When barium trisulfide (Cmcm) is calculated with r²SCAN, the volume is 30.5 Å³/atom. In experiments on BaS3 (P21212), the volume is 24.16 Å³/atom (diffraction).
When Cs2F6InLi (P-3m1) is calculated with PBEsol, the lowest optical phonon at the zone centre (negative if imaginary) is 39.67 cm⁻¹, the mean electronic relative permittivity is 2.307, the long-wavelength refractive index (mean over directions) is 1.519 and the birefringence (extraordinary less ordinary index) is 0.013.
When Ga3NiSc2 (P3m1) is calculated with PBEsol, the density of states within about 0.2 eV of the Fermi level is 0.611 states/eV per atom, the shear modulus (Hill average) is 52.79 GPa, the Young's modulus (Hill average) is 134.0 GPa, the elastic constant C11 is 185.4 GPa, the elastic constant C12 is 83.23 GPa and the elastic constant C13 is 67.56 GPa.
We ran r2SCAN+D3(BJ) on GeMg2N4Si (I-4) and found that its volume is 11.0 Å³/atom.
When Ag2CdSe2Te2Ti (Fmm2) is calculated with PET-OMAD-S (machine-learned potential) (remark: without LO-TO splitting), the highest zone-center phonon is 317 cm-1.
We ran PET-MAD-S 1.6 (machine-learned potential) on Mg2CdZnSe4 (Pmm2) and found that its elastic Debye temperature is 239.7 K.
We ran r2SCAN+rVV10 on F5GaIn2 (I4mm) (ε_[110] = +1%, uniaxial) and found that its energy relative to the unstrained cell is 0.061 meV/atom and its uniaxial stress, positive in tension is 0.103 GPa.
We ran PBEsol on C4CaCdN4S4 (C2) and found that its bulk modulus is 11 GPa.
We ran SevenNet-l3i5 (machine-learned potential) on CaCo2GeSi (I4mm) and found that its bulk modulus is 100 GPa.
When Al4As2PSb (I-42m) (ε_[100] = +1%, uniaxial) is calculated with r²SCAN, the lowest optical phonon at the zone centre (negative if imaginary) is 97.78 cm⁻¹, the mean lattice thermal conductivity at 300 K is 41.06 W/(m K), the lattice thermal conductivity across the c axis at 300 K is 42.06 W/(m K), the lattice thermal conductivity along the c axis at 300 K is 39.06 W/(m K) and the mean lattice thermal conductivity at 300 K with a single isotope of each element is 41.67 W/(m K).
We ran r2SCAN+D3(BJ)-ATM on Na2GeMoN4 (I-4) and found that its volume is 14.0 Å³/atom.
When KLi2NaSe2 (P4mm) is calculated with PBEsol, the formation energy is -1.17 eV/atom.
When As2BaHfO8 (C2/m) (P = 8 GPa) is calculated with HSE06+BSE, the binding energy of the lowest direct exciton is 0.830 eV, the energy of the lowest bright exciton is 5.156 eV and the refractive index at 589 nm with excitons is 1.913.
When InAl3As4 (P-43m) (-0.8% uniaxial strain along [001]) is calculated with r²SCAN, the lowest optical phonon at the zone centre (negative if imaginary) is 75.18 cm⁻¹, the mean lattice thermal conductivity at 300 K is 31.16 W/(m K), the lattice thermal conductivity across the c axis at 300 K is 31.42 W/(m K), the lattice thermal conductivity along the c axis at 300 K is 30.64 W/(m K) and the mean lattice thermal conductivity at 300 K with a single isotope of each element is 31.25 W/(m K).
We ran r2SCAN+D4 on silver aluminate (P63/mmc) and found that its volume is 10.9 Å³/atom. Experiment gives it a volume of 11.09 Å³/atom (diffraction).
We ran PBEsol on α-nickel(II) sulfide and found that its volume is 12.7 Å³/atom. Measurements on it find a volume of 13.71 Å³/atom (300 K, diffraction).
We ran PET-OMat-S (machine-learned potential) on AgAu3Sc2 (P4mm) and found that its formation energy is -0.72 eV/atom.
We ran r²SCAN on Hf2ZrS6 (Cm) and found that its static dielectric constant is 31.9.
We ran HSE06 on La5Mo2O12Y (P1) (remark: not the ground state; doubtful) and found that its hole mass (harmonic mean over directions) is 3.522 m_e.
When SnZr2Se3Te3 (Cm) is calculated with BEEF-vdW, the volume is 31.7 Å³/atom.
When LaAgCu4 (F-43m) is calculated with LDA, the calculated band gap is 0.00 eV.
When CaNb2O5 (Pmmn) is calculated with r²SCAN (remark: without LO-TO splitting), the highest zone-center phonon is 823 cm-1.
When GaInO8W2 (Imm2) is calculated with r²SCAN, the longest distance from O to its first shell of neighbours is 2.183 Å.
When AgPN2 (I-42d) is calculated with PBEsol, the volume is 10.9 Å³/atom.
We ran v2-sregTM on Ga2Ir3Zn (P4/mmm) and found that its density of states within about 0.2 eV of the Fermi level is 0.172 states/eV per atom.
We ran LDA on CrTi2 (Cmcm) (P = 8 GPa) and found that its density of states within about 0.2 eV of the Fermi level is 1.236 states/eV per atom.
When In2CO (R-3m) is calculated with HSE06, the volume is 14.6 Å³/atom.
We ran PET-MAD-S 1.6 (machine-learned potential) on MgCd2Zn2Te5 (I-4m2) and found that its formation energy is -0.68 eV/atom.
When Al3As2GaN2 (Cmm2) is calculated with PBEsol, the density of states within about 0.2 eV of the Fermi level is 0.173 states/eV per atom.
We ran LDA on InPtRhSc (I-4m2) and found that its formation energy is -0.92 eV/atom.
We ran PBEsol on gold (R-3m) and found that its volume is 17.0 Å³/atom. When Au (Fm-3m) is measured, the volume is 16.96 Å³/atom (diffraction).
When 2H-TaS2 (P63/mmc) (+1.5% biaxial strain in the (0001) plane) is calculated with r2SCAN+D3(BJ), the volume is 19.8 Å³/atom. In the lab, unstrained TaS2 (P63/mmc) shows a volume of 19.18 Å³/atom (diffraction).